Computed values

* Cs2HfF6 (Fm-3m): PBEsol volume 21.3 Å³ per atom [measured: Cs2HfF6 (P-3m1): volume = 19.65 Å³/atom (diffraction)]
* Ba2GaAl (R3m): optB88-vdW volume 39.9 Å³ per atom
* HgCd2SSe2 (Cm, no. 8): r2SCAN volume 27.9 Å³ per atom
* Ra4SO3 (C2/m, no. 12): r2SCAN+D4 volume 27.1 Å³ per atom
* potassium lanthanum tin oxide KLaSn2O6 (Imm2, no. 44): MACE-MPA-0+D3(BJ) (machine-learned potential) volume 13.4 Å³ per atom
* Cu2InBS4 (I-4): PET-OMat-S (machine-learned potential) volume 17.8 Å³ per atom
* MoAlB MAB phase (Cmcm, no. 63): CHGNet 0.3.0 (machine-learned potential) (remark: doubtful: it relaxed to a cell whose proportions differ from the given one's by over 8%) volume 12.1 Å³ per atom [measured: volume = 11.61 Å³/atom (diffraction)]
* Mo-Pt compound MoPt3 (I4/mmm, no. 139): HSE06 volume 15.0 Å³ per atom
* Ga3AlBAs5 (Imm2, no. 44): rev-vdW-DF2 volume 21.6 Å³ per atom
* Pd-Pt-Al compound Pd2PtAl3 (P4/mmm, no. 123): r2SCAN volume 14.3 Å³ per atom
* titanium carbide Ti3C (R-3c, no. 167): vdW-DF2 volume 15.0 Å³ per atom
* La-Y-Cu compound LaYCu4 (F-43m, no. 216): r2SCAN volume 17.6 Å³ per atom